When NiIrCu6 [P4/mmm] (-1% biaxial strain in the (001) plane) is calculated with PET-OMat-S (machine-learned potential), the volume is 12.0 Å³/atom.
When barium silicide (BaSi2) [No. 212] is calculated with WC, the volume is 25.0 Å³/atom. As measured, BaSi2 (P-3m1) has a volume of 25.20 Å³/atom (diffraction).
When C5 Hf1 Ti3 W1 [No. 160] is calculated with PBEsol, the volume is 10.4 Å³/atom.
We ran PBEsol on Al5 Ta1 Ti4 [No. 123] ((001)-plane biaxial strain: +1.6%) and found that its volume is 16.1 Å³/atom.
We ran PBEsol on Ba1 Bi1 F1 Mg1 [No. 129] and found that its volume is 26.3 Å³/atom.
When As1 Mg2 P3 Sn2 [No. 5] is calculated with PET-MAD-S 1.6 (machine-learned potential), the volume is 25.8 Å³/atom.
We ran r²SCAN on Ca2 Nd1 O6 Ru1 [No. 225] (remark: doubtful: the cell isn't fully relaxed) and found that its volume is 14.0 Å³/atom.
We ran PBEsol on Au1 In2 Ni3 [No. 191] and found that its volume is 16.4 Å³/atom.
We ran r²SCAN on Al1 La1 Mg1 O4 [No. 39] and found that its volume is 13.1 Å³/atom.
We ran PET-MAD-S 1.6+D3(BJ) (machine-learned potential) on ordered SiS0.5Se1.5 [No. 8] and found that its volume is 27.3 Å³/atom.
When Co1 Nb1 [No. 62] is calculated with r²SCAN, the volume is 13.9 Å³/atom.
We ran EAM (force field) on Ti7 W5 [No. 65] and found that its volume is 16.8 Å³/atom.